First-principles data

[PET-OMat-S (machine-learned potential)] tetragonal AlMo4 in I4/m, tetragonal: volume = 15.6 Å3/atom
[PBEsol] scheelite-type YAsO4 in I41/a: volume = 11.6 Å3/atom; vs lab value: YAsO4 (I41/amd): volume 12.40 Å³/atom (diffraction)
[HSE06] tetragonal Pt10RhIr in I4/mmm, tetragonal, pressure: 1.5 GPa: volume = 14.8 Å3/atom
[PBEsol] Co3NiFe4 in Im-3m: volume = 11.0 Å3/atom
[r2SCAN+D3(BJ)-ATM] monoclinic Zn2Mg3O5 in C2/m, monoclinic: volume = 9.4 Å3/atom
[MACE-MPA-0 (machine-learned potential)] cubic InNiPdSc in F-43m, cubic: volume = 16.8 Å3/atom
[r2SCAN] orthorhombic CuAl2 in Pmmm, orthorhombic: volume = 14.3 Å3/atom; vs lab value: CuAl2 (I4/mcm): volume 14.96 Å³/atom (diffraction)
[PET-OMAD-S (machine-learned potential)] tetragonal Al2NbMo in P4/mmm, tetragonal: volume = 15.7 Å3/atom